1. Tl3GeF7 (P4/mbm, #127): SCAN calculated energy gap 3.87 eV
2. La2AgCuSi2 (P-6m2, #187): DFT-PBEsol density of states within about 0.2 eV of the Fermi energy 0.649 states/eV per atom
3. Bi2VAsO8 (I-4, #82): PET-OMat-S (machine-learned potential) cell volume per atom 13.1 Å³/atom
4. alpha-tellurium(IV) oxide: r²SCAN+D3(BJ) hole effective mass mh* harmonically averaged over directions 2.439 m_e
5. TiAlO3 (R3c, #161): DFT-PBEsol density of states within about 0.2 eV of the Fermi energy 0.499 states/eV per atom, spin polarization P close to the Fermi level 99.55 %, maximum local spin moment 0.679 μ_B
6. GaAlBP3 (C222_1, #20): revTPSS hole effective mass mh* harmonically averaged over directions 0.317 m_e
7. Cs3Bi2 (C2/c, #15): MACE-MPA-0 (machine-learned potential) cell volume per atom 53.5 Å³/atom [observed: volume 50.91 Å³/atom (293 K, diffraction)]
8. Sr3SbCl3 (Pm-3m, #221): DFT-PBEsol cell volume per atom 34.2 Å³/atom
9. TiSiC2 (P3m1): HSEsol calculated energy gap 1.81 eV
10. L12 NiAu3 (Pm-3m, #221): RPBE longitudinal wave velocity of the polycrystalline aggregate 3.213 km/s, transverse sound velocity vt of the polycrystalline aggregate 1.095 km/s, elastic-constant Debye temperature TD 144.4 K
11. CsCl-type SiCo (Pm-3m, #221): DFT-PBEsol cell volume per atom 10.5 Å³/atom
12. Ge3Sn (P3m1): PET-OMAD-S (machine-learned potential) cell volume per atom 25.7 Å³/atom